DFT results

crystal & symmetry & case & functional & remark & result & experiment \\
\hline
KYHfTiO6 & F-43m & at p = 2 GPa & PBEsol & doubtful & directionally averaged hole effective mass (harmonic mean) 1.190 m₀ & - \\
Hf4Mn & I4/m & - & HISS & - & calculated VBM–CBM gap 0.0 eV & - \\
PdCoO2 delafossite & - & +2% strain along the [0001] axis, no transverse cell relaxation & OFR2 & - & D(E) averaged from about 0.2 eV below to about 0.2 eV above EF 0.174 states/eV per atom; mean carrier speed at the Fermi energy 4.943 10⁵ m/s & - \\
TaNiGa & Cmcm & - & r2SCAN & doubtful & structural energy difference relative to the F-43m form 86.41 meV per atom & - \\
ordered Ge0.875Si0.125 & P-4m2 & biaxially strained by -2.4% in the (001) plane & r2SCAN & - & ε⊥ (normal to the (001) plane) 1.748 % & - \\
Zr2TiPd2Ni2As4 & Pm & - & r2SCAN & - & E_f -0.9 eV per atom & - \\
Ti2OF5 & Imm2 & - & r2SCAN & doubtful: two programs disagree under PBEsol & imaginary refractive index (193 nm) 0.423 & - \\
FePdAl2 & P4/mmm & - & PBEsol & - & cell volume per atom 13 Å³/atom & - \\
CoIr3 & I4/mmm & - & PET-OMat-S (machine-learned potential) & - & cell volume per atom 14 Å³/atom & - \\
MnPtO3 & R-3 & - & HSE06 & - & net spin moment 0.0 μB per atom & - \\
baddeleyite-type titanium dioxide & P21/c & - & r2SCAN & - & cell volume per atom 10 Å³/atom & volume = 8.68 Å³/atom (diffraction) \\
CdSn2S3 & I4/mmm & I4mm ordering & r2SCAN+rVV10 & - & calculated VBM–CBM gap 0.0 eV & - \\